Computed values

formula & space group & case & expt. & theory & remark & result \\
\hline
gold silver indium antimonide (AuAg₈In₂Sb) & Amm2 & -0.8% equibiaxial strain in (001) & - & GGA-PBEsol & - & density of states within about 0.4 eV of the Fermi level 0.293 states/eV per atom; energy relative to the unstrained cell 0.937 meV/atom; mean in-plane stress, positive in tension -1.050 GPa \\
cadmium manganese titanium oxide (CdMnTi₂O₆) & R3 & strained +2.4% in shear between [112̄0] and [0001] & - & PBE+U & - & calculated band gap 2.4 eV \\
CuAu-ordered AlGaN₂ & P4̄m2 & - & - & PBE+D4 & - & volume 11 Å³/atom \\
Al2SeS & P-6m2 & - & - & r2SCAN+rVV10 & - & lowest optical phonon at the zone centre (negative if imaginary) 23.88 cm⁻¹ \\
WSO₆ & P4mm & - & - & GGA-PBEsol & doubtful & hole mass (harmonic mean over directions) 1.460 m_e \\
A-lanthanum(III) oxide & - & - & La2O3 (Ia-3): volume 18.62 Å³/atom (diffraction) & GGA-PBEsol & - & volume 16 Å³/atom \\
barium neodymium manganese sulfide (BaNd₂MnS₅) & I4/mcm & - & - & GGA-PBE & - & formation energy -2.0 eV/atom \\
LiO₃Cl & P2₁/m & - & - & PBEsol+D3 & doubtful: it relaxed to a cell whose proportions differ from the given one's by over 8% & electron effective mass 2.73 m_e \\
GeMoN2F4 & Amm2 & - & - & PBE+D3(BJ) & doubtful & hole mass (harmonic mean over directions) 2.966 m_e \\
Hg2SeTe & P4/mmm & - & - & r²SCAN & - & density of states within about 0.2 eV of the Fermi level 0.488 states/eV per atom; mean Fermi velocity 6.641 10⁵ m/s \\
Li2BiSbO6 & P4/m & - & - & MACE-MPA-0 (machine-learned potential) & - & elastic constant C44 46.83 GPa; Poisson's ratio (Hill average) 0.298; longitudinal speed of sound in a polycrystal 5.848 km/s; transverse speed of sound in a polycrystal 3.138 km/s; elastic Debye temperature 450.1 K \\
wurtzite magnesium telluride & - & - & band gap 3.49 eV (β, wurtzite, direct) & HSE06@PBE & - & calculated band gap 3.3 eV \\
IrBi₃ intermetallic & Im3̄ & - & - & r²SCAN & - & bulk modulus 85 GPa \\
K₃P (tripotassium phosphide) & P6₃/mmc & - & - & PBEsol0 & - & calculated band gap 1.5 eV \\
1T-hafnium(IV) selenide & P3̄m1 & -1.6% equibiaxial strain in (0001) & unstrained HfSe2 (1T, P-3m1): smallest direct gap 2.02 eV (reflectivity) & B3PW91 & - & calculated smallest direct gap 2.393 eV \\
strontium hafnium tin oxide (Sr₂HfSnO₆) & Fm3̄m & - & - & PBE0@PBE & - & calculated band gap 6.2 eV \\